DFT results

IrLi<sub>2</sub>Si<sub>3</sub> in P6<sub>3</sub>/mmc, (10-10) face, 12.9 Å film by BLYP => work function 3.4 eV
BaCu<sub>2</sub>P<sub>2</sub> in I4/mmm, (100) face, 7.9 Å film by DFT (PBEsol) => work function 4.0 eV
BiSbSeTe<sub>2</sub>, Br<sub>Te</sub> (next to 3 Bi) in a sheet, 25% Br by MS1 (remark: doubtful) => work function 4.1 eV
Ni2Se3S, neutral Ni-on-Se antisite (site 3 of 3) in a sheet, 36-atom cell by rMS-RPBEl => work function 5.0 eV
TiCoNi2Al2 in Cmmm, (010) surface, 6.2 Å film by r2SCAN meta-GGA => work function 5.0 eV
platinum (Pt), thin film exposing the (10-10) face, about 10 Å thick, with Ir for the outermost Pt by mBEEF => work function 5.8 eV
BaIrP<sub>2</sub>Rh in I-4m2, (100) face, 7.8 Å film by HSE06 hybrid DFT (remark: doubtful: the cells may differ in a second way, such as a distortion that only some of them made, so their differences needn't come from the stated change) => work function 3.9 eV
rhombohedral samarium oxide fluoride, (0001) face, 12.8 Å film by r2SCAN+SOC => work function 5.0 eV
Mg<sub>2</sub>NSc<sub>6</sub> in Fm-3m, (111) face, 10.4 Å film by HSE06 hybrid DFT => work function 4.1 eV
ScBiSe in P4/nmm, (110) surface, 5.4 Å film by DFT-LDA => work function 3.7 eV
NiSiW in Pnma, (001) face, 10.4 Å film by HSE06 hybrid DFT => work function 4.6 eV
GeNbTe<sub>4</sub>, neutral V<sub>Ge</sub> in a sheet, 36-atom cell by HISS (remark: doubtful) => work function 4.8 eV
Cu<sub>13</sub>Ni<sub>2</sub> in P-1, (100) face, 8.1 Å film by HISS => work function 4.5 eV
Nb<sub>2</sub>Ru<sub>5</sub>Ta in Pbam, (100) face, 8.1 Å film by r2SCAN+SOC => work function 4.2 eV
FeNbRu<sub>2</sub> in P4/mmm, (110) face, 11.0 Å film by DFT-LDA => work function 4.9 eV
TaRh2Ni in I4/mmm, (100) surface, 7.7 Å film by mBEEF => work function 4.6 eV
Ta<sub>8</sub>W in I4/mmm, (100) face, 19.6 Å film by r2SCAN+SOC => work function 3.8 eV
Mn<sub>6</sub>Nb<sub>7</sub> in R-3m, (10-11) face, 12.6 Å film by DFT (PBEsol) => work function 4.2 eV
Au<sub>3</sub>Pd<sub>2</sub>Sn<sub>2</sub> in C2/m, (100) face, 13.8 Å film by vdW-DF3-opt2 => work function 4.7 eV
bcc vanadium metal, (111) face, 3.4 Å film by HSE12 (remark: doubtful) => work function 4.1 eV [observed: V (Im-3m): work function 4.3 eV]
Al<sub>3</sub>Si<sub>2</sub>Y<sub>2</sub> in C2/m, (100) face, 5.0 Å film by HSE06 hybrid DFT => work function 3.7 eV
Cu<sub>2</sub>Sn<sub>3</sub> in R-3c, (0001) face, 7.9 Å film by HSE06 hybrid DFT => work function 3.9 eV
Pt<sub>3</sub>RhV<sub>2</sub> in Pmm2, (110) face, 8.7 Å film by SG4 => work function 5.0 eV
Ga<sub>3</sub>Sr<sub>2</sub> in Cmcm, (001) face, 10.8 Å film by DFT (PBEsol) => work function 3.3 eV